Task: estimate the LDA result for the (100) surface of SrSi in Cmcm (4.7 Å film).
Answer: work function Φ 2.84 eV

Task: estimate the optB88-vdW result for the (110) surface of IrPt3 in P4/mmm (5.9 Å film).
Answer: work function Φ 5.89 eV

Task: estimate the PBEsol result for the (0001) surface of TaGe2 in P6222 (4.5 Å film).
Answer: work function Φ 4.38 eV

Task: estimate the PBE result for the (11-20) surface of LaY in P-6m2 (7.1 Å film).
Answer: work function Φ 2.88 eV

Experimentally, WN (phase not stated) has a work function of 5 eV (capacitor top electrode material).
Task: estimate the r2SCAN result for the (10-10) surface of WN in P63mc (10.0 Å film).
Answer: work function Φ 4.82 eV

Q: What does LDA give for the (001) surface of CuAu2 in C2/c (4.6 Å film)?
A: The work function Φ is 5.71 eV.

Experimentally, the (110) surface of K (Im-3m) has a work function of 2.39 eV (single crystal, (110) face).
Task: estimate the PBE result for the (110) surface of body-centered cubic K (11.1 Å film) (remark: doubtful: the k-mesh, or the interpolation on it, may be too coarse).
Answer: work function Φ 2.44 eV

Task: estimate the r2SCAN result for the (11-20) surface of Ge3C in P-6m2 (5.5 Å film).
Answer: work function Φ 4.66 eV

Q: What does r2SCAN give for the (110) surface of Fe3Sn in Fm-3m (8.4 Å film)?
A: The work function Φ is 4.59 eV.

Task: estimate the PBEsol result for a (001) film of MoSi2 (about 8 Å thick).
Answer: work function Φ 4.46 eV

Q: What does PBEsol give for the (11-20) surface of CoAgCu2Al6 in P3m1 (8.3 Å film)?
A: The work function Φ is 4.58 eV.

Q: What does LDA give for the (001) surface of Ta2NbC3 in Immm (14.2 Å film)?
A: The work function Φ is 4.16 eV.

Task: estimate the HSEsol result for Cl on the S site in a sheet of MoS2 (12.5% Cl) (remark: doubtful).
Answer: work function Φ 4.14 eV

Q: What does LDA give for the (110) surface of alpha-Sn (14.1 Å film, hydrogen-capped) (remark: doubtful)?
A: The work function Φ is 4.68 eV.

Task: estimate the PBE result for the (001) surface of CoNiGeSi in P21 (13.6 Å film).
Answer: work function Φ 4.71 eV

Task: estimate the r2SCAN result for a sheet of YVS6 in Pm (2 layers) (remark: doubtful).
Answer: work function Φ 6.10 eV

Q: What does r2SCAN give for the (110) surface of MnRhP4 in P2/m (7.3 Å film) (remark: doubtful)?
A: The work function Φ is 5.04 eV.

Q: What does r2SCAN give for a sheet of 1T-TiSe2 in P-3m1 (4 layers)?
A: The work function Φ is 5.49 eV.

Q: What does r2SCAN give for As substituting for S (next to 1 Nb and 2 Ta) in a sheet of Ta3NbS8 (1 in 24)?
A: The work function Φ is 6.06 eV.

Q: What does PBEsol give for a thin (111)-oriented layer of Sc3Al (about 10 Å thick, with Ni for the outermost Sc)?
A: The work function Φ is 4.33 eV.

Task: estimate the r2SCAN result for the (11-20) surface of TaP in P-6m2 (9.9 Å film).
Answer: work function Φ 4.09 eV

Q: What does rev-vdW-DF2 give for a 2D sheet of CrNbSe4 in P2/m (1 layer)?
A: The work function Φ is 5.30 eV.

Q: What does PBE give for the (110) surface of Ir4ZnAlB4 in C2/m (5.7 Å film)?
A: The work function Φ is 4.24 eV.

Q: What does PBEsol give for a 2D sheet of GaSbTe3 (remark: doubtful)?
A: The work function Φ is 4.92 eV.

Task: estimate the r2SCAN+rVV10 result for the (0001) surface of HfNi3 in R-3m (12.7 Å film).
Answer: work function Φ 4.69 eV

In the lab, CrSi2 (P6222) shows a work function of 3.9 eV (approximate mid-value of reported values).
Task: estimate the r2SCAN result for the (0001) surface of C40 CrSi2 in P6222 (4.2 Å film) (remark: doubtful).
Answer: work function Φ 4.52 eV

Q: What does r2SCAN give for the (100) surface of LaIrGe3 in I4mm (8.9 Å film)?
A: The work function Φ is 4.17 eV.

Q: What does PBE give for the (100) surface of ordered PdSn0.5Ge0.5 in Pmn21 (7.1 Å film)?
A: The work function Φ is 4.38 eV.

Task: estimate the r2SCAN result for the (100) surface of WGeSn in C2/m (8.6 Å film).
Answer: work function Φ 4.53 eV

In experiments on TaS2 (P63/mmc), the work function is 5.6 eV.
Task: estimate the LDA result for a 2D sheet of 2H-TaS2 (2 layers).
Answer: work function Φ 6.19 eV

Q: What does r2SCAN+rVV10 give for a 2D sheet of Hf2ZrSe4Te2 in C2/m (2 layers)?
A: The work function Φ is 5.08 eV.

Measurements on V (Im-3m) find a work function of 4.3 eV (bulk).
Q: What does PBEsol give for the (110) surface of V in Im-3m (10.6 Å film)?
A: The work function Φ is 4.86 eV.